AgAlO2 (silver aluminum oxide) (Pna21) / PBEsol / volume: 12.7 Å³/atom [experimental value: volume 12.73 Å³/atom (diffraction)]
Bi2CdBa2 (Cmc21) / r²SCAN / volume: 40.3 Å³/atom
Bi2SiN2O2 (P-3m1) / SCAN / volume: 16.8 Å³/atom
LiNbO3-type zinc metastannate (R3c) / HSE06 / volume: 11.3 Å³/atom
Al4CuCo5 (P4/mmm) / r2SCAN+rVV10 / volume: 11.2 Å³/atom
BiZrSc (I4/mmm), -1.5% biaxial strain in the (110) plane / r²SCAN / volume: 23.8 Å³/atom
C22H14N2O2S (C2/c), +0.8% biaxial strain in the (100) plane / r2SCAN+D4 / volume: 10.5 Å³/atom [experimental value: unstrained C22H14N2O2S (C2/c): volume 10.67 Å³/atom (293 K, diffraction)]
NiCr5Nb6 (Immm), -3.6% uniaxial strain along [001] / PBEsol / volume: 14.2 Å³/atom
Cu8Ge (I4/mmm) / PET-MAD-S 1.6 (machine-learned potential) / volume: 11.9 Å³/atom
C2ZnN2S2 (C2/m), at 0.5 GPa / vdW-DF3-opt2 / volume: 16.0 Å³/atom
Ru2La2MgLiSi4 (C222), +3% biaxial strain in the (001) plane / r²SCAN / volume: 19.1 Å³/atom
GaPd6Ba2As (R-3m), -0.5% uniaxial strain along [0001] / PBEsol / volume: 21.3 Å³/atom